Calculated properties

[GGA-PBEsol] CuAlCr2Se6 (R3): volume per atom = 19 Å^3/atom
[r²SCAN] SnGe₅N₈ (R-3m): volume per atom = 10 Å^3/atom
[RPBE] Ni₂AgGe (Fm-3m): volume per atom = 14 Å^3/atom
[GFN1-xTB (tight binding)] SiC (R-3m), +0.8% uniaxial strain along [11-20]: volume per atom = 12 Å^3/atom [expt.: unstrained SiC (R3m): volume = 10.33 Å³/atom (diffraction)]